Simulation summary

titanium vanadium niobium oxide (TiV2NbO8) (C2/m), +1% biaxial strain parallel to (010) by PBE → near-Fermi-level density of states (DOS, window half-width ≈ 0.4 eV) 0.470 states/eV per atom, degree of spin polarisation around E_F 90.45 %, maximum site-projected spin moment 1.092 μB, energy relative to the unstrained structure 2.297 meV atom⁻¹, half-trace of the in-plane stress tensor (compression negative) 3.400 GPa
manganese selenide (MnSe) (P63/mmc) by PBE → V/N 19.1 A^3/atom; vs measured: MnSe (P63mc): volume = 24.70 Å³/atom (diffraction)
zirconium niobium molybdenum carbide (Zr2NbMo2C5) (I4/mmm) by PBE → computed band-gap energy 0.00 eV
Ga7AlP6Sb2 (Pm), -3% biaxial strain parallel to (001) by PBEsol → V/N 21.2 A^3/atom
intermetallic Fe3PtPd (P4mm) by r²SCAN → magnetic moment per atom 1.99 μB per atom
intermetallic Zr3Ta3Ga4 (Amm2), -0.8% biaxial strain parallel to (001) by PBE → computed band-gap energy 0.00 eV
Ga2AlP2As (P3m1) by AM05 → electron effective mass m* 0.13 m0
gallium arsenide (GaAs) by GW (G0W0 from PBE) → computed band-gap energy 0.60 eV; vs measured: band gap = 1.42 eV (300 K)